[LDA] chalcopyrite P2SiZn, at 10 gigapascals: calculated Eg^dir = 1.059 eV [observed: P2SiZn (I-42d) at ambient pressure: smallest direct gap 3.03 eV (80 K, thermoreflection)]
[optPBE-vdW] Au3Pt (space group #187): heat of formation = 0.02 eV/atom
[PBEsol] AgCu2Pt (space group #10): B0 = 180 GPa
[PET-OMAD-S (machine-learned potential)] Al4As3InP2 (space group #44): Debye temperature derived from elastic moduli = 358.7 K
[r²SCAN] K2TeSOF4 (space group Cm): theoretical density = 3.006 g/cm^3, mean nearest-neighbour distance = 2.128 Å, cell length b = 5.666 Å, lattice constant c = 5.414 Å, angle β between the conventional lattice vectors a and c = 108.7 °, average distance from the K site to the atoms in its nearest-neighbour shell = 3.041 Å
[r²SCAN] wurtzite BP (space group P63mc): wavenumber of the lowest-lying optical phonon at the Brillouin zone centre (negative if imaginary) = 224.8 cm^-1, κl,avg (300 K) = 415.4 W/(m K), κ_lat ⊥ c at 300 K = 440.4 W/(m K), κL along the c axis at 300 K = 365.2 W/(m K), average κL at 300 K (isotopically pure) = 451.4 W/(m K) [observed: BP (F-43m): thermal conductivity 490 W/(m K) (295 K, time-domain thermoreflectance), thermal conductivity 350 W/(m K) (300 K), thermal conductivity 540 W/(m K)]
[LAK] Zr2ZnIn (space group Pmmm): heat of formation = -0.29 eV/atom
[PBEsol] AgIn3Sb2Te2 (space group #115), (001)-plane biaxial strain: +1%: volume = 34.1 Å³/atom
[HISS] Y2C3N6 (space group C2/m): B0 = 113 GPa
[PBEsol] BeZnTe2 (space group P-4m2), -0.75% uniaxial strain along [001]: total (electronic + ionic) dielectric constant = 10.1
[PBEsol] CdMgSc2 (space group #123): electron-phonon resistivity at 300 K = 35.5 micro-ohm cm
[mBEEF] Ba3OS2 (space group #164): calculated Eg^dir = 2.920 eV
[PET-OMAD-S (machine-learned potential)] LiO4RbW (space group #82), uniaxially strained by -1.2% along [001] (remark: without LO-TO splitting): top zone-centre optical mode = 939 cm^-1
[r²SCAN] MgPb4Se4Te (space group #87): volume = 29.0 Å³/atom
[HSE06] AuCu4Hf (space group #216), at 2 gigapascals: DOS within ~0.2 eV of EF = 0.386 states/eV per atom
[HSE06] BrS3Sb2ScSe (space group #8) (remark: doubtful: it includes the strain energy of another functional's geometry): ScSb2S4Br–ScSb2Se4Br mixing energy (C2/m endmembers as reference) = -6.168 meV per atom
[MS2] Mo6NbTa (space group #123): DOS within ~0.2 eV of EF = 0.488 states/eV per atom
[N12] Hf2TiS4Se2 (space group Cm): calculated Eg^dir = 0.847 eV
[r²SCAN] Al2Se4Te (space group #87), -3% strain along [110], no Poisson relaxation: ΔE vs. the undeformed cell = 3.037 meV per atom, applied uniaxial stress (σ > 0 for tension) = -1.276 GPa
[MACE-MPA-0 (machine-learned potential)] Sc2InS (space group R3m): G_Hill = 37.16 GPa, VRH Young's modulus = 94.03 GPa, c11 = 108.1 GPa, c12 = 44.88 GPa, c13 = 43.80 GPa, c33 = 119.9 GPa
[r²SCAN] NaBaZr2O6 (space group P4/mmm): theoretical density = 4.992 g/cm^3, mean nearest-neighbour distance = 2.259 Å, lattice parameter along the a axis = 5.905 Å, lattice constant c = 4.186 Å, average nearest-neighbor distance at the 6-coordinate Zr site = 2.090 Å
[PBEsol] AlTaTiW (space group #47): wavenumber of the lowest-lying optical phonon at the Brillouin zone centre (negative if imaginary) = 108.7 cm^-1
[PBEsol] MoSi2-type AlAu2, (001)-plane biaxial strain: -0.5% (remark: without LO-TO splitting): top zone-centre optical mode = 205 cm^-1
[GW (G0W0 from PBEsol)] GaLi2Te4Tl (space group #82): calculated band gap = 1.72 eV
[r²SCAN] CdHg3S5Zn (space group #160), at 1.5 gigapascals: volume = 24.0 Å³/atom
[rVV10] I8BrCl3 (space group P1), -2.25% biaxial strain in the (100) plane, other dimensions held: ΔE vs. the undeformed cell = 3.718 meV per atom, average in-plane stress (tensile positive) = -0.736 GPa
[HSE06] CaN6 (space group #11): volume = 13.7 Å³/atom
[r2SCAN+SOC] SeTa3 (space group #223): DOS within ~0.4 eV of EF = 0.441 states/eV per atom
[PBEsol] Ge2HfO8Ti (space group #82): wavenumber of the lowest-lying optical phonon at the Brillouin zone centre (negative if imaginary) = 141.2 cm^-1, κl,avg (300 K) = 5.169 W/(m K), κ_lat ⊥ c at 300 K = 5.903 W/(m K), κL along the c axis at 300 K = 3.701 W/(m K), average κL at 300 K (isotopically pure) = 5.197 W/(m K)
[Hartree-Fock] AlIn4P2Sb3 (space group #8), (001)-plane biaxial strain: -0.5% (remark: doubtful: the k-mesh, or the interpolation on it, may be too coarse): calculated Eg^dir = 6.101 eV
[r²SCAN] NbWSiC3 (space group P3m1): DOS within ~0.2 eV of EF = 0.402 states/eV per atom
[HSE06] LaMoN3 (space group #40), with the lattice vectors of YMoN3: mean nearest-neighbour distance = 1.930 Å, average nearest-neighbor distance at the 6-coordinate La site = 2.422 Å